DFT results

Compound, Space group, System, lab value, Theory, Remark, Result
ZrMoSe4, "Cm, #8", -, -, rVV10, -, density of states N(E) averaged over approximately E_F ± 0.4 eV 0.388 states/eV per atom
Ag3Zn3Al, "P6_3/m, #176", "neutral antisite Al on the Zn sublattice (Al_Zn), 28 atoms/cell", -, PBEsol, -, density of states N(E) averaged over approximately E_F ± 0.4 eV 0.245 states/eV per atom
Sn3Ge3Cl16, "P1, #1", -, -, DD-RSH-CAM+SOC, -, computed band gap 3.35 eV
(11-20) KRhF6 surface, "R-3m, #166", 7.5 Å thick, -, r2SCAN, -, mean NN distance 1.984 Å; slab thickness between the outermost nuclei 6.553 Å; shortest interatomic distance 1.854 Å
BaMgAg, P4/nmm, "(100) surface, 9.4 Å film", -, r2SCAN, -, mean NN distance 3.023 Å; slab thickness between the outermost nuclei 7.184 Å; shortest interatomic distance 2.806 Å
(100) Ta2Ru5As surface, "Pbam, #55", 13.5 Å thick, -, r2SCAN, -, density of states N(E) averaged over approximately E_F ± 0.2 eV 0.557 states/eV per atom
Ir6Al2B, "Fm-3m, #225", -, -, PET-OMAD-S (machine-learned potential), -, bulk modulus 275 GPa
Ga2SbAs, "Cmmm, #65", -, "GaAs0.5Sb0.5 (alloy, F-43m): band gap = 0.81 eV", mTASK, -, computed band gap 0.80 eV
La2Ir4InGa3, "P-4m2, #115", "Tl substitutional on In (Tl_In), substituted fraction x = 1/4", -, optPBE-vdW, -, density of states N(E) averaged over approximately E_F ± 0.4 eV 0.486 states/eV per atom
Ag5Al, "P-62m, #189", -, -, r2SCAN, -, volume per atom 16.9 Å³/atom
(11-20) MgSc2Se surface, "R-3m, #166", 7.2 Å thick, -, HSE06, -, computed band gap 0.00 eV
Zr2TaC2, "C2/c, #15", "neutral C monovacancy (V_C), 30 atoms/cell", -, r2SCAN, -, density of states N(E) averaged over approximately E_F ± 0.4 eV 0.409 states/eV per atom
Sr2Zn4AlSn3, "C222, #21", "Ga substitutional on Zn (Ga_Zn) (site 2 of 3), substituted fraction x = 1/12", -, HSE06, -, density of states N(E) averaged over approximately E_F ± 0.4 eV 0.199 states/eV per atom
(110) Nb5Te4 surface, "I4/m, #87", 14.5 Å thick, -, r2SCAN, -, work function 3.85 eV
D03 Fe3Ga, -, "Bi substitutional on Ga (Bi_Ga), substituted fraction x = 1/8", -, r2SCAN, -, ΔE_sub 2.51 eV
TaIr5, Cmmm, -, -, r2SCAN+rVV10, doubtful: it includes the strain energy of another functional's geometry, formation energy from the elements -0.46 eV/atom
(100) Mg3Ge2 surface, "P4_32_12, #96", 8.0 Å thick, -, PBEsol, -, density of states N(E) averaged over approximately E_F ± 0.2 eV 0.234 states/eV per atom
delafossite PtCoO2, -, "In substitutional on Co (In_Co), substituted fraction x = 1/7", -, PBEsol, -, ΔE_sub 0.76 eV
Nb2WCN2, P-6m2, "(11-20) surface, 8.8 Å film", -, r2SCAN+SOC, -, work function 4.29 eV
Pt2Se3S, C2/m, -, -, rev-vdW-DF2, -, density of states N(E) averaged over approximately E_F ± 0.4 eV 0.277 states/eV per atom
Zr3Pd2In, P4/mmm, "neutral Pd-on-In antisite, 24-atom cell", -, r2SCAN, -, mean outward NN displacement Δr around the defect -0.036 Å; maximum host-atom displacement Δr_max 0.072 Å
Nb5Mo7Pt2Al2, "Pm, #6", "neutral Al monovacancy (V_Al) (next to 7 Mo and 5 Nb), 32 atoms/cell", -, r2SCAN, -, density of states N(E) averaged over approximately E_F ± 0.4 eV 0.924 states/eV per atom
CaSc2O4, Cmcm, -, CaSc2O4 (Pnma): volume = 12.20 Å³/atom (diffraction), HSE06, -, volume per atom 11.8 Å³/atom
(100) InGa4Sb5 surface, "Imm2, #44", 4.4 Å thick, -, PBEsol, -, surface energy 0.45 J/m²
CrRh3, "I4/mmm, #139", -, -, r2SCAN, -, density of states N(E) averaged over approximately E_F ± 0.2 eV 1.084 states/eV per atom; average v_F 4.060 10⁵ m/s; electron spin polarization in an energy window around E_F 7.30 %; highest spin moment of any atom 2.786 μB
Ni5Co3Cu3, "Cm, #8", -, -, EAM (force field), -, "speed of sound (shear waves, polycrystal) 2.894 km s⁻¹; Debye temperature Θ_D from the average sound velocity 430.6 K"
Ca5PdGa2, "Fmmm, #69", "Cd substitutional on Ga (Cd_Ga), substituted fraction x = 1/8", -, PBEsol, -, ΔE_sub 0.46 eV
SrFe2ZrO6, Pmn21, "(110) surface, 8.8 Å film", -, optPBE-vdW, not the ground state; doubtful: it includes the strain energy of another functional's geometry, surface energy 1.46 J/m²
SrCuCo2F8, Cmmm, "(100) surface, 10.2 Å film", -, r2SCAN+rVV10, -, highest spin moment of any atom 2.729 μB
Ag3AsS4, "Pmn2_1, #31", -, -, PBEsol, -, computed energy of the lowest unoccupied state relative to the highest occupied state 0.243 eV
Cs2SrMgBi2, "P-4m2, #115", "Al substitutional on Mg (Al_Mg), substituted fraction x = 1/4", -, r2SCAN, -, cell parameter a 5.408 Å; lattice parameter c 9.147 Å; average of the 4 shortest interatomic distances from the doping site 3.221 Å; per-atom volume change ΔV/V_0 0.269 %
(10-11) Ag5Cu4 surface, "P-3m1, #164", 9.5 Å thick, -, HSE06, -, work function 4.18 eV